First-principles data

Task: estimate the r2SCAN+rVV10 result for K2MnBr5 (space group I4mm).
Answer: calculated density 3.37 g/cm^3, E_hull (compound itself excluded from the hull) 41 meV per atom and E_coh 3.04 eV per atom

Q: What does r2SCAN+rVV10 give for TeSeCl (space group C2/m)?
A: The calculated density is 4.67 g/cm^3, the E_hull (compound itself excluded from the hull) is 33 meV per atom, the E_coh is 2.48 eV per atom and the electronic density of states at the Fermi level N(E_F) is 0.03 per eV per atom.

In experiments on CuSCN (phase not stated), the density is 2.846 g/cm³. In experiments on CuSCN (rhombohedral beta-CuSCN, R3m), the smallest direct gap is 3.84 eV (film, UV-vis absorption).
Task: estimate the HSE06 result for beta-copper(I) thiocyanate (space group R3m).
Answer: calculated E_g (direct) 3.67 eV, calculated density 2.81 g/cm^3 and E_hull (compound itself excluded from the hull) 257 meV per atom

Q: What does HSE06 give for Ca2VO3 (space group P-3m1)?
A: The calculated E_g (direct) is 3.10 eV.

Q: What does r²SCAN give for sodium metasilicate (space group Cmc21)?
A: The bulk modulus B_0 is 69 GPa.

Q: What does perturbation theory (r2SCAN) give for BiGeTe3 (space group R-3) (temperature: 600, bands: hse06, carriers: electrons, doping: 19)?
A: The electronic contribution to the dielectric constant as entered in AMSET is 14.9.

Experiment gives ZnWO4 (P2/c) a density of 7.8 g/cm³ (experimental density).
Q: What does r2SCAN+rVV10 give for zinc tungstate (space group P2/c)?
A: The calculated density is 8.00 g/cm^3, the E_hull (compound itself excluded from the hull) is -74 meV per atom and the E_coh is 5.76 eV per atom.

Q: What does MPB, on r2SCAN+rVV10 with the gap of HSE06 give for Cd4BeTe5 (space group I-4)?
A: The minimum pitch between two waveguides at 633 nm is 544 nm.

Task: estimate the Boltzmann equation in the hybrid HSE06 result for GeSi3Te4 (space group R3m) (temperature: 300).
Answer: average lattice thermal conductivity at 300 K from the Boltzmann transport equation (HSE06) 4.17 W/m-K, smallest eigenvalue of κ_lat (HSE06, phonon BTE, T = 300 K) 2.97 W/m-K, κ_L,max/κ_L,min at 300 K (HSE06, BTE) 1.60, mean relative phonon linewidth at 300 K (BTE, HSE06) 1.65 % and ratio of coherences' conductivity κ_C to total lattice thermal conductivity at 300 K (Boltzmann equation, HSE06) 4.36 %

Task: estimate the r2SCAN+rVV10 result for RbTlHfSe3 (space group P21/m).
Answer: calculated density 6.70 g/cm^3, E_hull (compound itself excluded from the hull) 1 meV per atom and E_coh 4.29 eV per atom

Task: estimate the r²SCAN result for a WNi6Al(001) slab (space group P4/mmm) (spin-unpolarized).
Answer: specific surface energy 2.35 J/m2

Q: What does r²SCAN give for Mg2Ge3O8 (space group C2/m)?
A: The Debye-averaged speed of sound is 3.89 km s⁻¹, the maximum sound velocity over all directions is 8.66 km s⁻¹, the minimum sound velocity over all directions is 1.88 km s⁻¹, the Z_ac (polycrystalline) is 34.8 MRayl and the minimum lattice thermal conductivity at 300 K (Cahill model) is 1.33 W/m-K.

Q: What does r2SCAN+rVV10 give for PrNd6Se8 (space group Fm-3m)?
A: The calculated density is 6.50 g/cm^3, the E_hull (compound itself excluded from the hull) is 2 meV per atom and the electronic density of states at the Fermi level N(E_F) is 0.35 per eV per atom.

Q: What does phonons at Γ and the response to a field (r2SCAN+rVV10) give for MoSeS (space group P-3m1)?
A: The static dielectric constant used in AMSET is 12.6 and the effective energy of the polar optical phonons is 36 meV.

Task: estimate the r²SCAN result for Ag2MgSiTe4 (space group I-4).
Answer: bulk modulus B_0 43 GPa

Q: What does HSE06 give for HgGa4As4S (space group R3m)?
A: The electron complexity factor (HSE06) is 0.9, the minimum eigenvalue of the electron effective mass tensor at the HSE06 level is 0.07 m0, the maximum eigenvalue of the electron effective mass tensor at the HSE06 level is 0.07 m0, the smallest HSE06-calculated vertical energy difference between the electron band and the next band near the CB edge is 0.59 eV, the assured Fermi surface complexity factor for electrons from HSE06 is 0.9 and the assured HSE06 electron DOS effective mass is 0.07 m0.